Computed values

Within DFT-PBE, Rb2LaReO6 (No. 225) is found to have an enthalpy of formation of -2.20 eV per atom.

Within DFT (r2SCAN), Fe3Os3Ga2 (P-4m2) is found to have a magnetic moment of 1.17 μB/atom.

SrPtSb-type BaPtAs was studied in DFT (r2SCAN), where its theoretical energy band gap equals 0.00 eV.

Mn2ReO6 (No. 136) was studied in DFT (r2SCAN), where its enthalpy of formation equals -1.91 eV per atom.

CsNiO (No. 63) was studied in DFT (r2SCAN), where its enthalpy of formation equals -1.04 eV per atom.

bismuth cobaltite (No. 54) was studied in DFT (r2SCAN), where its enthalpy of formation equals -1.20 eV per atom.

Within DFT (r2SCAN), Yb2GeS4 (P21/m) is found to have a ρ_calc of 5.81 g/cm^3, a decomposition energy (negative if stable) of 110 meV per atom and a cohesive energy per atom of 4.31 eV per atom.

Within DFT (r2SCAN), Cs2AgGaC6 (No. 38) is found to have an enthalpy of formation of 0.40 eV per atom.

Within DFT (r2SCAN), Nb3Mn6Fe2B4 (No. 71) is found to have a volume of 12.2 Å³/atom.

Within DFT (r2SCAN), RbPbLuF6 (P-6) is found to have a magnetic moment of 0.00 μB/atom.

CsNi2Se2 (No. 139) was studied in r²SCAN+rVV10 (remark: the magnetic order is undecided), where its largest local moment equals 0.99 μ_B, its magnetisation μ0M equals 0.26 T, its Fermi-level spin polarization magnitude equals 44 % and its energetic preference for ferromagnetism over the lowest-lying alternative ordering equals 2 meV per magnetic atom.

Within r²SCAN with spin-orbit coupling, self-consistent, WFeB (Pnma) is found to have a K (self-consistent r2SCAN+SOC) of 3.66 MJ/m³ and a magnetocrystalline anisotropy energy (MAE) per magnetic atom from self-consistent r²SCAN calculations of 0.716 meV.

Within r²SCAN+rVV10, (H3O)K3(HSO4)4 (No. 1) is found to have a ρ_calc of 2.32 g/cm^3, a decomposition energy (negative if stable) of 9 meV per atom and a cohesive energy per atom of 4.11 eV per atom.

Within r²SCAN+rVV10, TiSBr (No. 216) is found to have an enthalpy of formation of -1.54 eV per atom.

Within DFT (r2SCAN), Na5TlO4 (Pmmn) is found to have a ρ_calc of 4.07 g/cm^3, a decomposition energy (negative if stable) of 15 meV per atom and a cohesive energy per atom of 3.21 eV per atom.

Ca6PtPbN2 (No. 225) was studied in DFT (r2SCAN), where its enthalpy of formation equals -0.93 eV per atom.

Within DFT (r2SCAN), TlGd3O6 (No. 12) is found to have a volume of 14.4 Å³/atom.

BaMgSnS4 (No. 40) was studied in r²SCAN+rVV10, where its enthalpy of formation equals -1.44 eV per atom.

Within DFT (r2SCAN), Co2NiPt (No. 82) is found to have a ρ_calc of 12.84 g/cm^3, a cohesive energy per atom of 4.99 eV per atom and a D(EF) of 0.948 per eV per atom.

Li2FeGeO4 (No. 24) was studied in r²SCAN+U, where its ρ_calc equals 3.70 g/cm^3 and its decomposition energy (negative if stable) equals 25 meV per atom.

Within r²SCAN+rVV10, PbPtBr6 (No. 148) is found to have a volume of 29.5 Å³/atom.

AgMnFeCl6 (No. 146) was studied in r²SCAN+U+rVV10, where its volume equals 22.2 Å³/atom.

Within DFT (r2SCAN), C14 WBe2 (No. 194) is found to have a magnetic moment of 0.00 μB/atom.

Li2AgB2 (No. 166) was studied in DFT (r2SCAN), where its enthalpy of formation equals -0.17 eV per atom.

Within r²SCAN+U, FeCrO3 (No. 36) is found to have a ρ_calc of 4.94 g/cm^3 and a decomposition energy (negative if stable) of 48 meV per atom. In the lab, FeCrO3 (R-3c) shows a density of 5 g/cm³.

PdIn (No. 225) was studied in DFT (r2SCAN), where its enthalpy of formation equals -0.32 eV per atom. Experimentally, PdIn (Pm-3m) has a formation enthalpy of -122.8 kJ/mol (powder, 320 K, liquid-tin solution calorimetry).

Within DFT (r2SCAN), HfRhSn (F-43m) is found to have a spin polarization of the current (negative for minority spin) of 0.0 %.

Co4Mn5S8Cl2 (No. 115) was studied in r²SCAN+rVV10, where its energetic preference for ferromagnetism over the lowest-lying alternative ordering equals -209 meV per magnetic atom.

MnFeO3(OH) (No. 4) was studied in r²SCAN+U, where its compression modulus equals 179 GPa.

NaPF6 (P312) was studied in DFT (r2SCAN), where its volume equals 12.3 Å³/atom. Experiment gives NaPF6 (Fm-3m) a volume of 13.79 Å³/atom (diffraction).

Tl2SnTe5 (I4/mcm) was studied in hybrid DFT (HSE06), where its theoretical energy band gap equals 0.30 eV. Measurements on Tl2SnTe5 (phase not stated) find a band gap of 0.25 eV (Seebeck curve shape).

Within DFT (r2SCAN), copper zinc germanium selenide (No. 112) is found to have a ρ_calc of 5.54 g/cm^3, a decomposition energy (negative if stable) of 17 meV per atom and a cohesive energy per atom of 3.33 eV per atom. Experiment gives Cu2ZnGeSe4 (tetragonal) a density of 5.52 g/cm³ (calculated from X-ray cell).